Calculated properties

We ran r²SCAN+rVV10 on Ag2CuAsTe4 (I-4) and found that its energy of formation is 0.00 eV/atom.
We ran DFT-r2SCAN on KNbWO6 (Ima2) and found that its density is 4.81 g/cm³, its energy above competing phases is -6 meV/atom and its cohesive energy is 6.19 eV/atom.
We ran TASK on Sc2Se2S (C2/m) and found that its calculated excess of the least direct gap over the band gap in TASK is 0.76 eV.
We ran DFT-HSE06 on Cd2ZnTe3 (Cc) and found that its net moment is 0.00 μB/atom.
We ran DFT-r2SCAN on LiAg7Cr8Zr8S32 (Fmm2) and found that its largest atomic moment is 2.78 μB, its magnetisation is 0.00 T and its lead of parallel spins over the best other order is -8 meV per magnetic atom.
We ran the study of a defect (r²SCAN+rVV10, against HSE06's band edges) on interstitial F in CdSnAsP (I212121) and found that its defect's formation energy in mid-gap, under the growth that favours it is 1.01 eV and its interstitial's formation energy in mid-gap, from its element is -2.59 eV.
When CoHF3 (P21/c) is calculated with r²SCAN+rVV10, the shear modulus is 28 GPa and the Young's modulus is 73 GPa.
When Cu24Sb8Te32Cl (Cm) (no spin) is calculated with r²SCAN+rVV10, the energy of formation is -0.05 eV/atom.
We ran DFT-r2SCAN on DyCu2Ge2 (I4/mmm) and found that its volume is 16.6 Å³/atom.
In experiments on SrCd2P2 (P-3m1), the band gap is 1.29 eV (a direct gap, at 298 K, by photoluminescence, on a powder). When SrCd2P2 (P-3m1) is calculated with DFT-HSE06, the calculated least direct gap is 1.54 eV.
When PtAg6 (R-3m) is calculated with DFT-r2SCAN (remark: with spin-orbit coupling), the energy above competing phases is 52 meV/atom.
When the (110) face of Ag3BiSe4 (C2/m) is calculated with r²SCAN+rVV10, the work function is 5.33 eV.
When scheelite strontium tungsten oxide (I41/a) is calculated with DFT-r2SCAN, the electronic permittivity by r2SCAN is 3.35.
When Ga2Sn2S5 (Pna21) is measured, the volume is 23.33 Å³/atom (diffraction). We ran DFT-r2SCAN on Ga2Sn2S5 (Pna21) and found that its volume is 24.2 Å³/atom.
When the (10-10) surface of AlTi4N3 (P63/mmc) is calculated with PET-MAD, on structures that it relaxed and DFT didn't (remark: on (10−10), with the saddle 0.54 eV below the gas), the barrier to splitting gaseous N2 by a learned potential, which relaxed the structures is 0.00 eV.
When CaGaGe (P63/mmc) is calculated with r²SCAN+rVV10, the elongation of the equilibrium shape is 1, the flatness of the equilibrium shape is 1.09, the mean surface energy of the equilibrium shape is 0.84 J/m², the formation energy of a 5 nm particle is -0.480 eV per atom and the sphericity of the equilibrium shape is 0.91.